{"compound": "Ga3AlP2As2", "space_group": "Pm", "method": "optB88-vdW", "volume per atom [Å^3/atom]": 22.3}
{"compound": "Sc4SeS5", "system": "sheet", "method": "LDA", "remark": "doubtful", "CBM depth below vacuum [eV]": 5.58}
{"compound": "trigonal intermetallic FeCoNi", "space_group": "P3m1", "method": "GGA-PBEsol", "density of states within about 0.4 eV of the Fermi energy [states/eV per atom]": 1.234, "spin polarisation near the Fermi level [%]": -45.82, "max. atomic spin moment m_s [μ_B]": 2.364}
{"compound": "trigonal CuAlTe2 (copper aluminum telluride)", "space_group": "P-3m1", "system": "Cu_Te (q = 0), 36 atoms per supercell", "method": "GGA-PBEsol", "average outward movement of the atoms coordinating the defect site [Å]": -0.524, "maximum host-atom displacement Δr_max [Å]": 1.194}
{"compound": "orthorhombic Al4P3Sb", "space_group": "Amm2", "system": "Sb_Al (q = 0) (next to 2 P and 2 Sb), 32 atoms per supercell", "method": "LAK", "remark": "doubtful", "net spin magnetic moment per cell [μ_B]": 0.244, "max. atomic spin moment m_s [μ_B]": 0.032}
{"compound": "orthorhombic intermetallic HfZrAl", "space_group": "Ima2", "method": "GGA-PBE", "remark": "doubtful: it includes the strain energy of another functional's geometry", "enthalpy of formation [eV/atom]": -0.26}
{"compound": "rhombohedral TaAsCl", "space_group": "R3m", "system": "two-dimensional structure, 1-layer slab", "method": "rev-vdW-DF2", "density of states within about 0.2 eV of the Fermi energy [states/eV per atom]": 0.503}
{"compound": "trigonal Cd3Hg2ZnTe6 (cadmium mercury zinc telluride)", "space_group": "P3m1", "method": "PET-OMat-S (machine-learned potential)", "G_VRH [GPa]": 13.64, "Hill Young's modulus E_H [GPa]": 36.10, "c11 [GPa]": 52.91, "c12 [GPa]": 27.49, "c13 [GPa]": 21.10, "c33 [GPa]": 61.77}
{"compound": "orthorhombic AuCuO (gold copper oxide)", "space_group": "Cmme", "method": "GGA-PBEsol", "remark": "doubtful", "lattice parameter b [Å]": 7.013}
{"compound": "(100) α-LiFeO2-type InLiO2 surface", "system": "slab thickness = 8.7 Å", "method": "HSE06@PBE", "CBM depth below vacuum [eV]": 3.36}
{"compound": "orthorhombic intermetallic RuCu3Al8", "space_group": "C222", "system": "Li_Cu (site 2 of 3), 1 in every 9 substituted", "method": "SevenNet-l3i5 (machine-learned potential)", "substitution energy E_sub [eV]": 0.56}
{"compound": "tetragonal intermetallic BaAl4", "space_group": "I4/mmm", "system": "Ge_Al (5-fold site), 1-in-20 doping, with +1.5% equibiaxial strain parallel to (001)", "method": "LDA", "lattice parameter along the a axis [Å]": 4.544, "c [Å]": 10.98, "mean distance between the dopant and its 5 nearest neighbours [Å]": 2.650, "lattice volume change on a per-atom basis [%]": -0.883}
{"compound": "trigonal Ge2SbGaTe5", "space_group": "P3m1", "system": "Mg_Ga, 1 in every 4 substituted", "method": "rev-vdW-DF2", "lattice parameter along the a axis [Å]": 4.201, "c [Å]": 16.78, "mean distance between the dopant and its 6 nearest neighbours [Å]": 2.948, "lattice volume change on a per-atom basis [%]": 0.743}
{"compound": "HfTi4N5", "space_group": "R-3m", "system": "S substituting for N (site 3 of 3), 20% S", "method": "GGA-PBEsol", "density of states within about 0.4 eV of the Fermi energy [states/eV per atom]": 0.496}
{"compound": "ZnSnO3", "space_group": "R32", "system": "Bi substituting for Zn, 1 in 8", "method": "PBEsol+D3", "computed widest band gap in the vicinity of the Fermi level [eV]": 0.983, "computed energy gap between occupied and unoccupied states [eV]": 0.000, "experimental value": "undoped ZnSnO3 (R-3): optical gap 3.7 eV (at an unstated temperature, by optical absorption)"}
{"compound": "CoN", "space_group": "F-43m", "system": "(110) surface, 6.0 Å film", "method": "GGA-PBE", "mean nearest-neighbour distance [Å]": 1.786, "film thickness t from the outermost nuclear positions [Å]": 4.629, "minimum nearest-neighbour distance [Å]": 1.761}